Computed values

Mg$_{2}$Ag$_{3}$In$_{3}$ (P-6m2), +2.4% biaxial strain in the (0001) plane; PBEsol; computed band gap: 0.00 eV
tetragonal SnTiO$_{3}$; WC (remark: doubtful); mean electron effective mass: 0.97 m_e
Cu (Fm-3m); RPBE; volume: 12.4 Å³/atom; vs observed: volume 11.79 Å³/atom (293 K, diffraction)
wurtzite CdTe (P6$_{3}$mc), at 1.5 GPa; PBE; lowest optical phonon at the zone centre (negative if imaginary): 24.94 cm⁻¹
Ti$_{2}$MoFe (P2/m); EAM (force field) (remark: doubtful: it relaxed to a cell whose proportions differ from the given one's by over 8%); shear modulus (Hill average): 54.71 GPa; Young's modulus (Hill average): 145.6 GPa; Poisson's ratio (Hill average): 0.331; longitudinal speed of sound in a polycrystal: 5.690 km/s; transverse speed of sound in a polycrystal: 2.863 km/s; elastic Debye temperature: 384.2 K
PtCo$_{2}$Ni (P3m1), -2.4% uniaxial strain along [1-100]; EAM (force field); energy relative to the unstrained cell: 3.004 meV/atom; uniaxial stress, positive in tension: -3.284 GPa
TaVCo$_{4}$ (F-43m), -3.6% uniaxial strain along [001], other dimensions held; PBEsol; density of states within about 0.2 eV of the Fermi level: 1.689 states/eV per atom; largest spin moment on one atom: 0.000 μB; uniaxial stress, positive in tension: -16.56 GPa
Ga$_{3}$AlN$_{2}$P$_{2}$ (Cmm2), +2.4% biaxial strain in the (001) plane; MACE-MPA-0 (machine-learned potential); lowest optical phonon at the zone centre (negative if imaginary): 105.8 cm⁻¹
PtPd2NiSi4 (Pm); PBE; lattice constant a: 5.519 Å; lattice constant b: 3.506 Å; lattice constant c: 5.980 Å; density: 8.308 g/cm³; mean distance to the nearest neighbour: 2.395 Å; β of the conventional cell: 90.27 °
ThNi$_{2}$P$_{2}$ (P4/nmm); r2SCAN+rVV10; density of states within about 0.2 eV of the Fermi level: 0.418 states/eV per atom
ordered Sc$_{0.75}$Ga$_{0.25}$N (R-3m); PBEsol; shear modulus (Hill average): 127.5 GPa; Young's modulus (Hill average): 319.6 GPa; elastic constant C11: 424.0 GPa; elastic constant C12: 128.1 GPa; elastic constant C13: 101.5 GPa
Co$_{2}$PtPdNi$_{4}$ (Pmmm); MACE-MPA-0 (machine-learned potential) (remark: without LO-TO splitting); highest zone-center phonon frequency: 233 cm-1
ordered Mg$_{0.6}$Zn$_{0.4}$O (R-3m), -3% biaxial strain in the (0001) plane; PBE; volume: 9.4 Å³/atom
ordered Hf$_{0.25}$Ti$_{0.75}$Si (Pm); r2SCAN; volume: 15.3 Å³/atom
HfWO$_{5}$ (Pm); PBE; formation energy: -2.65 eV/atom
GeSi3C4 (Pmm2); r2SCAN+rVV10; lattice constant a: 2.602 Å; lattice constant b: 2.852 Å; lattice constant c: 12.23 Å; density: 3.748 g/cm³; mean distance to the nearest neighbour: 1.868 Å; shortest distance from C to its first shell of neighbours: 1.560 Å